Formula & Space group & Case & Method & Remark & Result & lab value \\
\hline
vacancy-ordered double perovskite Rb$_2$TiCl$_6$ & - & - & r²SCAN & - & heat of formation -2.12 eV per atom & formation enthalpy = -1778 kJ/mol (powder, 298.15 K, National Bureau of Standards evaluation of solution calorimetry and decomposition pressures) \\
NaLi3Be2Te3S & Cm & - & r²SCAN & - & highest zone-center phonon frequency of the computed cell 545.3 1/cm & - \\
SrCdBiF & P4/nmm & +2% uniaxial strain along [110], other dimensions held & GGA-PBEsol & without LO-TO splitting & highest phonon wavenumber at q = 0 (without LO–TO splitting) 212 1/cm & - \\
Y$_2$Ti$_2$GeSi & P4mm & - & r²SCAN & - & density of states within about 0.2 eV of the Fermi energy 0.941 states/eV per atom; intraband plasma frequency ω$_p$ (isotropic average) 2.428 eV; ab-plane unscreened plasma frequency 2.650 eV; c-axis Drude plasma frequency 1.909 eV; ρ × λ (directional average) 20.78 10⁻¹⁶ Ω m²; (ρλ)_ab 17.77 10⁻¹⁶ Ω m² & - \\
FeNi$_4$ & Immm & +1.5% biaxial strain in the (100) plane & AM05 & - & density of states within about 0.2 eV of the Fermi energy 1.243 states/eV per atom; spin polarization ratio near the Fermi energy -73.34 %; largest atomic spin magnetic moment 2.711 Bohr magnetons & - \\
SnNiSb & F-43m & - & r²SCAN & - & heat of formation -0.04 eV per atom & - \\
Ag$_2$GeS$_3$ & Cmc2$_1$ & - & AM05 & doubtful: it includes the strain energy of another functional's geometry & heat of formation -0.18 eV per atom & formation enthalpy = -198 kJ/mol (298 K, EMF) \\
Zr$_4$Se$_3$S$_5$ & Cm & - & vdW-DF2 & doubtful: it includes the strain energy of another functional's geometry & heat of formation -1.74 eV per atom & - \\
Hf$_2$Si & I4/mcm & +2% uniaxial strain along [110] & GGA-PBEsol & without LO-TO splitting & highest phonon wavenumber at q = 0 (without LO–TO splitting) 355 1/cm & - \\
ZrInZn2 & P4/mmm & - & GGA-PBEsol & without LO-TO splitting & highest phonon wavenumber at q = 0 (without LO–TO splitting) 220 1/cm & - \\
MnHfO$_3$ & R-3 & - & GGA-PBEsol & doubtful & harmonic average of the effective mass of holes over crystal directions 3.916 m0 & - \\
MnCo2Pb3 & Cmmm & - & GGA-PBEsol & - & V/N 18.7 Å³ per atom & - \\
Cu$_3$Ir$_4$Ga$_2$ & P-3m1 & - & GGA-PBEsol & - & lowest ω$_{opt}$(Γ) (< 0 if imaginary) 74.13 1/cm & - \\
Ga$_3$BN$_2$P$_2$ & P-4m2 & on the lattice of Al3BN2P2 & GGA-PBEsol & - & calculated bandgap energy 0.34 eV & - \\
Ti$_5$Pt$_3$ & Cmmm & - & PET-MAD-S 1.6 (machine-learned potential) & - & shear modulus (VRH average) 37.11 GPa; VRH Young's modulus 103.4 GPa; Poisson's ratio ν$_H$ in the Hill approximation 0.392; isotropic aggregate V$_P$ 4.401 km s⁻¹; isotropic aggregate V$_S$ 1.851 km s⁻¹; elastic Debye temperature θ$_D$ 248.4 K & - \\
InP & Fm-3m & on the lattice of ScP & HSE & - & calculated bandgap energy 0.00 eV & unstrained InP (zinc blende, F-43m): band gap = 1.34 eV (300 K) \\
SrPd$_7$ & Fm-3m & - & SevenNet-l3i5 (machine-learned potential) & - & shear modulus (VRH average) 32.84 GPa; VRH Young's modulus 90.93 GPa; stiffness matrix element C11 152.1 GPa; stiffness matrix element C12 120.4 GPa; stiffness matrix element C44 53.26 GPa; Poisson's ratio ν$_H$ in the Hill approximation 0.384 & - \\
V$_2$AuC & R-3m & - & HSE & - & density of states within about 0.2 eV of the Fermi energy 0.464 states/eV per atom; average v$_F$ 4.270 10⁵ m/s & - \\
hcp Ag & - & +1.5% shear strain between [11-20] and [0001] & r²SCAN & - & density of states within about 0.2 eV of the Fermi energy 0.267 states/eV per atom; average v$_F$ 14.22 10⁵ m/s; strain energy per atom 0.162 meV atom⁻¹; τ 0.305 GPa & - \\
Ni$_2$As & Fm-3m & - & AM05 & - & calculated bandgap energy 0.00 eV & - \\
Ba$_2$Br$_5$ & Ibam & -0.75% biaxial strain in the (001) plane & r²SCAN & - & V/N 32.8 Å³ per atom & - \\
MgSnAsSb & R3m & - & HSE & doubtful: it includes the strain energy of another functional's geometry & heat of formation -0.30 eV per atom & - \\
Sc$_2$IrAg & P4/mmm & - & OFR2 & - & heat of formation -0.69 eV per atom & - \\
BaAl$_2$O$_4$ & C2 & -1.2% uniaxial strain along [001] & GGA-PBEsol & - & lowest ω$_{opt}$(Γ) (< 0 if imaginary) 36.99 1/cm; mean electronic dielectric constant ε$_∞$ 3.070; directionally averaged long-wavelength refractive index 1.752 & unstrained BaAl2O4 (P63): refractive index = 1.683 (at 589 nm) \\
Hf8Rh2AgAu & I4/mmm & -3% biaxial strain in the (110) plane & r²SCAN & without LO-TO splitting & highest phonon wavenumber at q = 0 (without LO–TO splitting) 185 1/cm & - \\
K$_2$NaTlI$_4$ & P2/m & - & rVV10 & - & calculated bandgap energy 3.09 eV & - \\
Nb$_3$Pb & Cmcm & - & GGA-PBEsol & - & V/N 18.9 Å³ per atom & Nb3Pb (Pm-3n): volume = 18.96 Å³/atom (diffraction) \\
La$_2$AuO$_2$ & I4/mmm & on the lattice of Y2AuO2 & r²SCAN & - & (ρλ)_c 636.8 10⁻¹⁶ Ω m² & - \\
In$_4$BiSb$_3$ & I4mm & at 2 GPa & r²SCAN & - & relative volume variation -6.327 % & - \\
YAl3N4 & Pmm2 & - & RPA@r2SCAN & - & heat of formation -1.44 eV per atom & - \\
Fe$_2$Zn$_3$ & P-3m1 & - & PET-OMat-S (machine-learned potential) & - & lowest ω$_{opt}$(Γ) (< 0 if imaginary) 50.22 1/cm & - \\
InSbS3 & Pmn21 & - & r2SCAN+rVV10 & doubtful & harmonic average of the effective mass of holes over crystal directions 1.442 m0 & - \\